Computed values

TaN (P-6m2) | LDA | K_0: 382 GPa; vs measured: bulk modulus 369 GPa (powder, synchrotron XRD in a diamond anvil cell to 41 GPa)
half-Heusler NbRuSb (F-43m) | GGA-PBE | calculated E_g (direct): 1.419 eV
AgBiCl4, two-dimensional structure, +1% uniaxial strain along the shortest lattice vector | GGA-PBEsol | effective mass of electrons: 0.54 m_0
Ru3O4 (Fd-3m) | PET-OMat-S (machine-learned potential) (remark: without LO-TO splitting) | highest-frequency Γ mode without LO–TO splitting: 532 1/cm
Ti2WNbRu4 (Pmmm) | AM05 | calculated electronic band gap: 0.0 eV
In2SeS (P-6m2) | LDA | calculated electronic band gap: 0.3 eV
Ba2CaHf3O9 (P-3m1) | HSE06 | calculated E_g (direct): 5.437 eV
Ta2O5 (Cmmm), ε_biax = +2.25% in the (001) plane | r²SCAN | energy relative to the unstrained structure: 24.63 meV per atom | average in-plane stress (σ_xx + σ_yy)/2 (tensile > 0): 12.01 GPa
Y3CdAlS7 (P63), +0.75% biaxial strain in the (0001) plane | PBE0@PBE | calculated E_g (direct): 4.048 eV
ZnSn4SeTe4 (I4mm) | GGA-PBE | volume: 30 A^3/atom
MgZn4O5 (R3m), +3% biaxial strain in the (0001) plane, other dimensions held | GGA-PBE | hole effective mass (harmonic mean over directions): 0.513 m_0 | energy relative to the unstrained structure: 18.91 meV per atom | average in-plane stress (σ_xx + σ_yy)/2 (tensile > 0): 7.941 GPa
Ta2W3 (C2/m) | MACE-MPA-0 (machine-learned potential) (remark: without LO-TO splitting) | highest-frequency Γ mode without LO–TO splitting: 178 1/cm
Au2CuSn3 (R-3c), pressurized to 4.5 GPa | GGA-PBEsol | relative volume variation: -4.275 %
Ti2PdRuSi4 (Pm), pressurized to 3 GPa | r²SCAN | calculated electronic band gap: 0.0 eV
FeTi2S4 (C2/m) | GGA-PBE | calculated electronic band gap: 0.0 eV
LaBiSc2O6 (P-3m1) | MACE-MPA-0 (machine-learned potential) | polycrystalline shear modulus in the Voigt-Reuss-Hill approximation: 53.45 GPa | Young's modulus (Voigt–Reuss–Hill average): 141.2 GPa | C11: 194.8 GPa | C12: 109.3 GPa | C13: 95.94 GPa | C33: 193.1 GPa
Sr4NiMoO8 (Cmmm) | PBE+U | formation enthalpy: -2.7 eV/atom
BaNCTeCl (P21/m), ε_biax = -1.2% in the (100) plane | PET-OMat-S (machine-learned potential) | energy relative to the unstrained structure: 0.625 meV per atom | average in-plane stress (σ_xx + σ_yy)/2 (tensile > 0): -0.298 GPa
K6MnO4 (P63mc), moments aligned ferromagnetically | PBE+U | maximum atom-resolved spin moment: 4.412 μB
SiV2MoO10, two-dimensional structure, ε_yy = +3%, other strain components zero, y in-plane and ⊥ shortest lattice vector | GGA-PBEsol | energy relative to the unstrained structure: 2.562 meV per atom | σ_2D (uniaxial, tensile positive): 1.255 N/m
ThOs2B2 (Fddd) | r²SCAN | length of lattice vector a: 6.593 Å | b lattice parameter: 9.075 Å | c lattice constant: 10.13 Å | density: 13.89 g/cm³ | average nearest-neighbor distance ⟨d_NN⟩: 2.251 Å | smallest first-neighbour distance of boron: 2.095 Å
Ac2ZnSn (Fm-3m) | r²SCAN | length of lattice vector a: 8.034 Å | density: 8.175 g/cm³ | average nearest-neighbor distance ⟨d_NN⟩: 3.479 Å | smallest first-neighbour distance of tin: 3.479 Å | first-shell Sn bond distance (max.): 3.479 Å
Y2PCl3 (P4/mmm) | MACE-MPA-0 (machine-learned potential) | formation enthalpy: -1.9 eV/atom
Na2MoO4 (Fd-3m), +1% [001] uniaxial strain | PBEsol+U | volume: 13 A^3/atom; vs measured: unstrained Na2MoO4 (Fd-3m): volume 13.50 Å³/atom (298 K, diffraction)
YNbO4 (P21/c) | PBE0@PBE | calculated electronic band gap: 4.8 eV; vs measured: YNbO4 (C2/c): band gap 4.4 eV (transmittance)
Na3MoF6 (Fm-3m), pressurized to 15 GPa | GGA-PBEsol | volume: 12 A^3/atom
Si2GeO6 (C2), +1.2% biaxial strain in the (001) plane | GGA-PBEsol | effective mass of electrons: 0.53 m_0
WSeTe, sheet | HSEsol | calculated E_g (direct): 1.829 eV
Y2ScInN4 (I-4m2), +4.5% biaxial strain in the (001) plane, other dimensions held | PW91 | calculated electronic band gap: 0.9 eV
Al2SeS (R3m), pressurized to 1.5 GPa | PBE+D3(BJ) | effective mass of electrons: 0.44 m_0
NaRbNbSe2 (P3m1) | PET-OMat-S (machine-learned potential) | lowest optical-branch frequency at the BZ center (negative for an imaginary mode): 51.62 1/cm
MoVS4 (P-6m2) | MS2 | electronic DOS in a window of about ±0.2 eV centered on the Fermi energy: 0.145 states/eV per atom | spin polarization near E_F: -51.56 % | maximum atom-resolved spin moment: 0.852 μB